Experiment gives unstrained MoN (P63mc) a volume of 10.01 Å³/atom (diffraction). We ran GGA-PBEsol on δ2-molybdenum mononitride (+2.25% biaxial strain in the (11-20) plane) and found that its volume is 10 Å³/atom.

We ran GGA-PBE on Gd3AlC in Pm-3m (+0.5% biaxial strain in the (001) plane) and found that its volume is 24 Å³/atom.

Experimentally, Sb (R-3m) has a volume of 30.14 Å³/atom (diffraction). When gray antimony (Sb) is calculated with GGA-PBEsol, the volume is 30 Å³/atom.

Measurements on unstrained CaHBr (P4/nmm) find a volume of 19.62 Å³/atom (diffraction). When calcium hydride bromide (CaHBr) in P4/nmm, No. 129 (+2% biaxial strain in the (001) plane) is calculated with PBE+D3(BJ), the volume is 19 Å³/atom.

We ran GGA-PBE on CoMnLi2P2 in P-4m2, No. 115 and found that its volume is 13 Å³/atom.

We ran GGA-PBEsol on WTeCrMoS12 in P4 and found that its volume is 26 Å³/atom.

We ran rev-vdW-DF2 on SbTaSe4 in P-6m2, No. 187 (-3% biaxial strain in the (0001) plane) and found that its volume is 24 Å³/atom.

When Li4CaCdSn2 in R-3m is calculated with SevenNet-0 (machine-learned potential), the volume is 21 Å³/atom.

When ZrTiN2 in R-3m (-1.6% biaxial strain in the (0001) plane) is calculated with GGA-PBEsol, the volume is 10 Å³/atom.

We ran GGA-PBEsol on Zr3SiO8 in P2/m, No. 10 and found that its volume is 12 Å³/atom.

We ran GGA-PBEsol on AlTiBi2O6 in R3, No. 146 and found that its volume is 12 Å³/atom.

We ran MACE-MPA-0 (machine-learned potential) on cubic AlBiO3 (started as R-3m) and found that its volume is 11 Å³/atom.